## HgZn2CdSSe3 in Cm
r2SCAN meta-GGA results
cell volume per atom: 25 A^3/atom

## BaB2HfO6 in R-3, uniaxial strain ∥ [11-20]: +2%
r2SCAN meta-GGA results
strain-induced change in total energy: 3.033 meV/atom
uniaxial stress σ (positive in tension): 3.800 GPa

## Cu2Ir in Cmcm
DFT (PBEsol) results
formation energy from the elements: 0.2 eV per atom

## Cd2HgZnSe3S in Pmm2
HSE06 hybrid DFT results
mean S–neighbor distance (4 nearest neighbors): 2.494 Å

## SrCu2GaSn in Imm2
DFT (PBEsol) results
formation energy from the elements: -0.3 eV per atom

## WSeCl4 in P-1, constrained to the WSCl4 lattice
PET-OMAD-S+D3(BJ) (machine-learned potential) results
lowest Γ-point phonon frequency excluding acoustic modes (imaginary reported as negative): 48.79 1/cm

## ScPt2Ni in Cmmm
vdW-DF-cx results
net magnetization: 0.1 μB/atom

## FeSeS in Pmn2_1, under +0.75% shear between [010] and [001]
vdW-DF-C09 results
theoretical smallest valence-to-conduction band gap at the same k-point: 0.835 eV

## WCuAl4 in I4/mmm
DFT-LDA results
lowest Γ-point phonon frequency excluding acoustic modes (imaginary reported as negative): 57.53 1/cm

## Y4FeRuNi2 in I4/mmm
DFT-LDA results
theoretical band gap: 0.0 eV

## CaLu2Ru in P4/mmm, constrained to the CaY2Ru lattice
optB88-vdW results
theoretical band gap: 0.0 eV

## W2MoS6 in Cm, +2.4% equibiaxial strain in (001)
r2SCAN+D3(BJ) results
theoretical smallest valence-to-conduction band gap at the same k-point: 1.522 eV

## VFeSb in F-43m
PET-OMat-S (machine-learned potential) results
cell volume per atom: 16 A^3/atom

## Sc4GaN5 in C2/m
r2SCAN meta-GGA results
theoretical band gap: 0.8 eV

## TiAs2O6F2 in P-3
G0W0+BSE results
binding energy E_bind of the lowest momentum-direct exciton: 1.519 eV
lowest optically allowed excitonic transition energy: 4.145 eV
refractive index n at 589 nm with electron-hole interaction: 1.917

## Sr4GeTeI2 in P2/m
PET-OMat-S (machine-learned potential) results
formation energy from the elements: -1.3 eV per atom

## YNbO4 in P2/c
r2SCAN+D3(BJ)-ATM results
static relative permittivity: 16

## CoCuTi2 in Imm2
HSE06 hybrid DFT results
formation energy from the elements: 0.1 eV per atom

## hexagonal PdTe, uniaxial strain ∥ [0001]: -2.25%
AM05 results
D(E) averaged from about 0.2 eV below to about 0.2 eV above E_F: 0.512 states/eV per atom
average band velocity magnitude at E_F: 5.948 10⁵ m/s
strain-induced change in total energy: 4.254 meV/atom
uniaxial stress σ (positive in tension): -2.957 GPa

## ZrTi3Se8 in R-3m
r2SCAN+D3(BJ) results
D(E) averaged from about 0.4 eV below to about 0.4 eV above E_F: 0.215 states/eV per atom

## CaSnAs2 in I-42d
HSE06 hybrid DFT results
conduction-band effective mass: 0.16 m0

## Sc4P3Se in I4/mmm
r2SCAN meta-GGA results
cell volume per atom: 19 A^3/atom

## Ca2RhCuN in P4/mmm
HSE06 hybrid DFT results
formation energy from the elements: -0.4 eV per atom

## Ag2HgSnS2Te2 in Fmm2
HISS+SOC results
theoretical band gap: 0.7 eV

## RhPt2Zn in Cmmm, -4.5% equibiaxial strain in (001)
DFT (PBEsol) results
remark: doubtful
D(E) averaged from about 0.2 eV below to about 0.2 eV above E_F: 0.770 states/eV per atom

## Ta4Mo in C2/m
PET-OMAD-S (machine-learned potential) results
G_VRH: 40.72 GPa
Hill-averaged Young's modulus: 114.0 GPa
Voigt-Reuss-Hill Poisson ratio ν_VRH: 0.400
speed of sound (longitudinal, polycrystalline): 3.914 km/s
aggregate shear-wave velocity V_S: 1.601 km/s
Θ_D (elastic): 209.3 K

## RbNaCdS2 in I-4m2
HSE03 results
theoretical band gap: 2.4 eV

## 2H-CuAlO2, -0.8% equibiaxial strain in (10-10)
HSE06 hybrid DFT results
remark: without LO-TO splitting
highest optical phonon frequency at Γ: 882 1/cm
experimental value: unstrained CuAlO2 (rhombohedral delafossite, R-3m): highest zone-centre phonon = 767.2 cm⁻¹ (Raman spectroscopy)

## Nb6W in C2/m
r2SCAN meta-GGA results
remark: without LO-TO splitting
highest optical phonon frequency at Γ: 218 1/cm

## Ba2Sr3Pd in C2/m
WC results
cell volume per atom: 44 A^3/atom

## ScPb in Cmcm
HSE06 hybrid DFT results
lowest Γ-point phonon frequency excluding acoustic modes (imaginary reported as negative): 35.91 1/cm

## BaZnAg2Ga in I4mm
HSE06 hybrid DFT results
formation energy from the elements: -0.2 eV per atom